Calculated properties

* Ga7P4As3 [R3, No. 146], +1% biaxial strain in the (0001) plane, other dimensions held: PBEsol (remark: without LO-TO splitting) top zone-centre optical mode 361 cm⁻¹
* In2AlN3 [P-3m1]: PBEsol (remark: without LO-TO splitting) top zone-centre optical mode 604 cm⁻¹
* IrCuAl2 [P4/mmm, No. 123]: PET-OMat-S (machine-learned potential) (remark: without LO-TO splitting) top zone-centre optical mode 370 cm⁻¹
* Zn2NBr, sheet: PET-OMat-S (machine-learned potential) (remark: without LO-TO splitting) top zone-centre optical mode 580 cm⁻¹
* rock-salt ScSb [Fm-3m, No. 225]: PBE (remark: without LO-TO splitting) top zone-centre optical mode 207 cm⁻¹
* SnSiO4 [Cmmm], +1% biaxial strain in the (010) plane: PBEsol (remark: without LO-TO splitting) top zone-centre optical mode 807 cm⁻¹
* ZrSiO4 [Cmmm, No. 65]: MACE-MPA-0 (machine-learned potential) (remark: without LO-TO splitting) top zone-centre optical mode 804 cm⁻¹; vs experimental value: ZrSiO4 (zircon, tetragonal, I41/amd): highest zone-centre phonon = 1008 cm⁻¹ (Raman spectroscopy)
* In3GaN4 [Pm, No. 6]: r2SCAN (remark: without LO-TO splitting) top zone-centre optical mode 624 cm⁻¹
* Sc2InN3 [P-3m1], +3% biaxial strain in the (0001) plane, other dimensions held: r²SCAN+D3(BJ) (remark: without LO-TO splitting) top zone-centre optical mode 596 cm⁻¹
* BaPbZr2S6 [P4/mmm, No. 123]: MACE-MPA-0 (machine-learned potential) (remark: without LO-TO splitting) top zone-centre optical mode 392 cm⁻¹
* InGaAlN3 [P3m1, No. 156], -0.75% biaxial strain in the (11-20) plane: PBE (remark: without LO-TO splitting) top zone-centre optical mode 635 cm⁻¹
* half-Heusler MgCuSb, +1.5% biaxial strain in the (001) plane, other dimensions held: AM05 (remark: without LO-TO splitting) top zone-centre optical mode 217 cm⁻¹
* TiSiC2 [P3m1, No. 156]: PET-OMat-S (machine-learned potential) (remark: without LO-TO splitting) top zone-centre optical mode 780 cm⁻¹
* SnSi2CO8 [P-4m2, No. 115]: LDA (remark: without LO-TO splitting) top zone-centre optical mode 1249 cm⁻¹
* Ru2Co3Ni3 [P-4m2, No. 115]: PET-OMat-S (machine-learned potential) (remark: without LO-TO splitting) top zone-centre optical mode 236 cm⁻¹
* rock-salt ZrS [Fm-3m, No. 225]: PBEsol (remark: without LO-TO splitting) top zone-centre optical mode 261 cm⁻¹